{"formula": "Cu4TiS4", "sg": "I-42m, #121", "case": "(001)-oriented surface, film 21.4 angstroms in thickness", "xc": "PBEsol", "ionization potential (IP) [eV]": 5.6}
{"formula": "ordered MgS0.5Se0.5", "sg": "P3m1, #156", "case": "(11-20)-oriented surface, film 10.3 angstroms in thickness", "xc": "SCAN", "ionization potential (IP) [eV]": 6.5}
{"formula": "α-GeSe", "sg": "Pnma, #62", "case": "freestanding sheet, 2L", "xc": "LDA", "ionization potential (IP) [eV]": 4.4, "lab value": "GeSe (orthorhombic layered, Pnma): ionisation energy 5.48 eV (XPS)"}
{"formula": "rocksalt NaBr", "case": "(110)-oriented surface, film 4.2 angstroms in thickness", "xc": "AM05", "ionization potential (IP) [eV]": 6.0}
{"formula": "KHgAs", "sg": "P6_3/mmc, #194", "case": "(11-20)-oriented surface, film 4.5 angstroms in thickness", "xc": "r²SCAN", "ionization potential (IP) [eV]": 2.8}
{"formula": "zincblende Si0.5Ge0.5", "sg": "F-43m, #216", "case": "(110)-oriented surface, 11.9-Å-thick slab passivated with hydrogen", "xc": "PBE", "ionization potential (IP) [eV]": 4.5}
{"formula": "ordered Ga0.5Al0.5N", "sg": "Pmn2_1, #31", "case": "(100)-oriented surface, film 6.3 angstroms in thickness", "xc": "HSE06@PBE", "ionization potential (IP) [eV]": 6.8}
{"formula": "GeO2", "case": "slab model of the (001) surface, around 9 angstroms thick, outermost oxygen swapped out for selenium", "xc": "r²SCAN", "ionization potential (IP) [eV]": 6.6}
{"formula": "SrS", "case": "slab model of the (001) surface, around 12 angstroms thick, outermost strontium swapped out for barium", "xc": "PBEsol", "ionization potential (IP) [eV]": 3.4}
{"formula": "ordered Cd0.5Zn0.5Se", "sg": "R3m, #160", "case": "(11-20)-oriented surface, film 4.1 angstroms in thickness", "xc": "PBEsol+D3(BJ)", "ionization potential (IP) [eV]": 5.8}
{"formula": "ilmenite LiNbO3", "case": "(0001)-oriented surface, film 14.2 angstroms in thickness", "xc": "LDA", "ionization potential (IP) [eV]": 7.1}
{"formula": "rocksalt PbS", "case": "(110)-oriented surface, film 10.6 angstroms in thickness", "xc": "SCAN", "ionization potential (IP) [eV]": 4.5, "lab value": "PbS (Fm-3m): ionisation energy 5 eV (photoemission threshold)"}
{"formula": "InF3", "sg": "R-3c, #167", "case": "(11-20)-oriented surface, film 10.8 angstroms in thickness", "xc": "LDA", "ionization potential (IP) [eV]": 9.7}
{"formula": "HAlO2", "case": "freestanding sheet", "xc": "HSE06@PBE", "ionization potential (IP) [eV]": 7.0}
{"formula": "Sn2S3Te", "sg": "Imm2", "case": "(110) surface, 16.3 Å film", "xc": "PBE", "ionization potential (IP) [eV]": 5.5}
{"formula": "Bi2Te3", "sg": "R-3m, #166", "case": "freestanding sheet, 2L", "xc": "HSE06@PBE", "ionization potential (IP) [eV]": 5.1, "lab value": "Bi2Te3 (R-3m): ionisation energy 5.3 eV (photoemission threshold)"}
{"formula": "ZrNF", "sg": "F-43m, #216", "case": "(110)-oriented surface, film 9.1 angstroms in thickness", "xc": "PBEsol", "ionization potential (IP) [eV]": 4.9}
{"formula": "anhydrite (CaSO4)", "sg": "Cmcm", "case": "(100) surface, 3.5 Å film", "xc": "r²SCAN", "ionization potential (IP) [eV]": 7.5}
{"formula": "Pb4S3Se", "sg": "R-3m", "case": "(11-20) surface, 8.6 Å film", "xc": "PBE", "ionization potential (IP) [eV]": 4.7}
{"formula": "ordered InSe0.75S0.25", "sg": "Cm, #8", "case": "freestanding sheet, 2L", "xc": "PBE+D3(BJ)", "remark": "doubtful", "ionization potential (IP) [eV]": 5.7}
{"formula": "In2GaAs2Sb", "sg": "P3m1, #156", "case": "(11-20)-oriented surface, film 4.3 angstroms in thickness", "xc": "WC", "ionization potential (IP) [eV]": 5.0}
{"formula": "4H-SnS2", "case": "freestanding sheet, 5L", "xc": "PBE+D3", "remark": "doubtful", "ionization potential (IP) [eV]": 6.6, "lab value": "SnS2 (P-3m1): ionisation energy 6.44 eV (single crystal, 300 K, slight surface contamination, possible band bending, XPS)"}
{"formula": "Ga2AlP2As", "sg": "Cm, #8", "case": "(010)-oriented surface, film 5.9 angstroms in thickness", "xc": "revPBE+D3(BJ)", "ionization potential (IP) [eV]": 5.1}
{"formula": "As2Se3", "sg": "C2/m", "case": "sheet, 1 layer", "xc": "r2SCAN+D3(BJ)", "ionization potential (IP) [eV]": 5.2}